DFT results

DFT (r2SCAN) predicts that PbSi5Ge6 in P3m1, no. 156 (uniaxial [0001] strain of +1.5%) has a density of states N(E) averaged over approximately EF ± 0.4 eV of 0.119 states/eV per atom, an elastic strain energy of 2.187 meV atom⁻¹ and a σ (uniaxial, tension positive) of 2.194 GPa.
GFN1-xTB (tight binding) predicts that In3AlN4 in Cm, no. 8 (+1.5% (001) biaxial strain) has an elastic strain energy of 2.710 meV atom⁻¹ and an average in-plane stress (tensile positive) of 1.754 GPa.
SevenNet-0 (machine-learned potential) gives CuBiSe2 in R3m, no. 160 (remark: without LO-TO splitting) a highest optical phonon frequency at Γ of 169 cm^-1.
DFT (PBEsol) gives HfAl in P4/mmm, no. 123 an average volume per atom of 18 A^3/atom.
SCAN predicts that PbGeSeTe in P4/mmm (remark: doubtful: it includes the strain energy of another functional's geometry) has a ΔEf of -0.2 eV per atom.
DFT (r2SCAN) gives alpha-AgSbS2 in C2/c (-1.5% uniaxial strain along [001]) an average volume per atom of 24 A^3/atom. Measurements on unstrained AgSbS2 (C2/c) find a volume of 23.17 Å³/atom (diffraction).
DFT (PBE) gives 4H-silver in P63/mmc, no. 194 a density of states N(E) averaged over approximately EF ± 0.2 eV of 0.281 states/eV per atom.
DFT (r2SCAN) gives delafossite AgAlO2 in R-3m (remark: doubtful) a hole effective mass mh* harmonically averaged over directions of 1.069 m_e.
DFT (PBEsol) gives HfZrTi2O8 in P-4m2 (-1.6% biaxial strain in the (110) plane) an εzz (z normal to the (110) plane) of 1.906 %.
DFT (r2SCAN) predicts that Cd2GaTaAs4 in Pmm2, no. 25 (remark: without LO-TO splitting) has a highest optical phonon frequency at Γ of 259 cm^-1.
DFT (r2SCAN) predicts that Zn2HfGeO6 in R3, no. 146 (external pressure of 4 GPa) (remark: doubtful) has a hole effective mass mh* harmonically averaged over directions of 3.501 m_e.
DFT-LDA gives a sheet of PdTaNbSe6 (+1.2% biaxial strain in its plane) a WF of 5.5 eV.
DFT (r2SCAN) gives GeSiO4 in P-6m2, no. 187 (external pressure of 2 GPa) a ΔV/V of -1.377 %.
MACE-MPA-0 (machine-learned potential) gives Bi2InGaO6 in P-3m1, no. 164 (remark: without LO-TO splitting) a highest optical phonon frequency at Γ of 499 cm^-1.
PET-OMat-S (machine-learned potential) predicts that silver sulfide in P21/m, no. 11 (remark: doubtful: it relaxed to a cell whose proportions differ from the given one's by over 8%) has an average volume per atom of 23 A^3/atom. When Ag2S (P21/c) is measured, the volume is 18.93 Å³/atom (diffraction).
DFT (PBE) gives wurtzite GaSb in P63mc a lattice parameter a of 4.381 Å, a c of 7.220 Å, a crystallographic density Dx of 5.300 g/cc and an average distance from each atom to its closest neighbor of 2.688 Å. Experimentally, GaSb (F-43m) has a density of 5.62 g/cm³ (298 K).